Calculations on TaW (Cmmm) (+1% uniaxial strain along [010]) with EAM (force field) yield a cell volume per atom of 16.8 Å³/atom.
With SevenNet-l3i5 (machine-learned potential), we obtain for Sr4Te3Se (Pm-3m) a cell volume per atom of 36.4 Å³/atom.
With MACE-MPA-0 (machine-learned potential), we obtain for Li8ZrO6 (R-3, rhombohedral) a cell volume per atom of 9.2 Å³/atom.
With PBEsol, we obtain for Li2NbBiO6 (R3, rhombohedral) (uniaxial strain ε = -2.4% along [1-100]) a cell volume per atom of 11.7 Å³/atom.
With MACE-MPA-0+D3(BJ) (machine-learned potential), we obtain for MgZn4O5 (R3m) (+3% biaxial strain in the (0001) plane) a cell volume per atom of 12.6 Å³/atom.
Calculations on fluorite-type CoSi2 with GFN1-xTB (tight binding) yield a cell volume per atom of 13.7 Å³/atom. When it is measured, the volume is 12.87 Å³/atom (diffraction).
Calculations on MgSiSb2 (P3m1, trigonal) with r2SCAN yield a cell volume per atom of 30.8 Å³/atom.
With PET-MAD-S 1.6+D3(BJ) (machine-learned potential), we obtain for HfPtS4 (P2/m) a cell volume per atom of 20.5 Å³/atom.